When platinum replacing ruthenium in a sheet of RuI3 (site fraction 1/8) is calculated with PBEsol, the a-axis lattice constant is 6.812 angstrom, the thickness t measured between outermost atomic centres is 3.021 angstrom, the ⟨d⟩ from the doped site to its 6 NNs is 2.676 angstrom and the change in the in-plane area per atom is 0.773 %.
When KCrSeTe [R3m] is calculated with r2SCAN, the a-axis lattice constant is 3.989 angstrom, the unit-cell parameter c is 23.08 angstrom, the mass density is 4.661 g cm⁻³, the ⟨d_NN⟩ is 2.811 angstrom and the shortest nearest-neighbor distance is 2.638 angstrom.
Experiment gives PbNiK2N6O12 (Fm-3) a = 10.578 Å (diffraction). When PbNiK2N6O12 [Fm-3, #202] is calculated with r2SCAN, the a-axis lattice constant is 10.53 angstrom.
We ran HSE06 on Ag substituting for Cu in MgCu2SnS4 [I-42m] (12.5% Ag) and found that its a-axis lattice constant is 5.575 angstrom, its unit-cell parameter c is 10.95 angstrom, its ⟨d⟩ from the doped site to its 4 NNs is 2.522 angstrom and its volume change per atom is 1.765 %.